Q: What does WC give for the (11-20) face of InAlAsSb (No. 160) (7.9 Å film)?
A: The average DOS within approximately ±0.2 eV of the Fermi level is 0.268 states/eV per atom.

Q: What does r²SCAN give for a thin (010)-oriented layer of NbWSi4 (about 12 Å thick ({001} on the underlying tetragonal axes), with As for the outermost Si)?
A: The work function Φ is 4.85 eV.

Q: What does GGA-PBEsol give for the (110) face of VAl (No. 123) (7.6 Å film)?
A: The work function Φ is 4.32 eV.

Task: estimate the GGA-PBE result for KEuAu2Al2 (No. 8) (remark: doubtful).
Answer: average DOS within approximately ±0.4 eV of the Fermi level 0.924 states/eV per atom and spin polarization near the Fermi level 56.76 %

Task: estimate the GGA-PBEsol result for a thin (110)-oriented layer of TiN (about 9 Å thick).
Answer: average DOS within approximately ±0.2 eV of the Fermi level 0.400 states/eV per atom

Task: estimate the r2SCAN+rVV10 result for an isolated sheet of SnPb3O4 (No. 107) (1 layer) (remark: doubtful).
Answer: IP 5.28 eV

Task: estimate the GGA-PBEsol result for the (0001) face of TaSi (No. 194) (19.7 Å film) (remark: doubtful).
Answer: average DOS within approximately ±0.2 eV of the Fermi level 0.561 states/eV per atom

Task: estimate the GGA-PBE result for the (001) face of Na4SnS4 (No. 114) (6.9 Å film).
Answer: IP 5.65 eV

Q: What does PBEsol+D3(BJ) give for ZnInAlS4 (No. 160)?
A: The calculated width of the largest electronic gap close to E_F is 1.225 eV and the calculated energy gap between occupied and unoccupied states is 1.225 eV.

Task: estimate the revPBE result for the (110) surface of MnCo2Pd (P4mm) (7.8 Å film).
Answer: total magnetic moment per atom 1.94 μ_B/atom

Task: estimate the GGA-PBE result for chlorine at the carbon position in HfTaC2 (No. 166) (1 in 14).
Answer: substitution energy 2.26 eV

Task: estimate the GGA-PBE result for NaC (No. 71).
Answer: unit-cell edge length a 4.177 Å, unit cell dimension b 5.432 Å, lattice parameter c 6.372 Å, crystal density 1.608 g/cm^3, mean nearest-neighbor separation 1.934 Å and average distance from Na to its 7 nearest neighbors 2.745 Å
As measured, it has a = 4.189 Å (powder, diffraction, on the paper's own axes). As measured, NaC (tetragonal, I41/acd) has a density of 1.575 g/cm³.

Task: estimate the rev-vdW-DF2 result for a sheet of In3GaSe3S (Cm) (1 layer).
Answer: formation energy from the elements -0.46 eV/atom

Task: estimate the r²SCAN result for aluminum at the silicon position (next to 1 Si and 3 Sn) in Si2GeSn (No. 156) (1 in 18) (remark: doubtful: it includes the strain energy of another functional's geometry).
Answer: substitution energy 0.36 eV

Task: estimate the r²SCAN result for the (100) face of SrCu2Sb2 (No. 129) (4.5 Å film).
Answer: mean nearest-neighbor separation 2.674 Å, height difference between the highest and lowest nuclei in the film 2.954 Å and min. internuclear distance 2.550 Å

Q: What does LDA give for a neutral Al interstitial in GaAlN2 (P3m1) (under +2% of biaxial strain in the (0001) plane, 32-atom cell)?
A: The calculated width of the largest electronic gap close to E_F is 1.323 eV and the calculated energy gap between occupied and unoccupied states is 0.000 eV.

Task: estimate the LDA result for an isolated sheet of MoTe4Br (No. 2) (2 layers).
Answer: IP 5.06 eV

Task: estimate the GGA-PBE result for Li2AlInW4O16 (No. 5).
Answer: electron effective mass m* 2.47 mₑ

Q: What does r²SCAN give for Mg substituting for Ag in rock-salt AgCl (Fm-3m) (12.5% Mg)?
A: The unit-cell edge length a is 5.577 Å, the mean dopant-site bond length (CN = 6) is 2.534 Å and the relative variation of the volume per atom is 1.952 %.

Task: estimate the GGA-PBEsol result for the (11-20) face of N-phase NaNbO3 (5.5 Å film).
Answer: calculated energy gap 3.35 eV
When bulk NaNbO3 (Pbcm) is measured, the band gap is 3.4 eV (approximate typical value).

Q: What does GGA-PBE give for the (010) surface of VCoSi (Pnma) (7.1 Å film)?
A: The surface energy σ is 2.98 J m-2.

Task: estimate the LDA result for CoNiSi4 (No. 12).
Answer: unit-cell edge length a 6.500 Å, unit cell dimension b 3.747 Å, lattice parameter c 6.508 Å, crystal density 5.112 g/cm^3, mean nearest-neighbor separation 2.279 Å and average distance from Co to its 8 nearest neighbors 2.281 Å

Task: estimate the GGA-PBE result for a neutral In-on-K antisite in KInBr2 (P-3m1) (36-atom cell, from the pure elements).
Answer: ΔE_f 2.15 eV

Task: estimate the GGA-PBE result for Pt2S2SeTe (No. 156).
Answer: average DOS within approximately ±0.4 eV of the Fermi level 0.266 states/eV per atom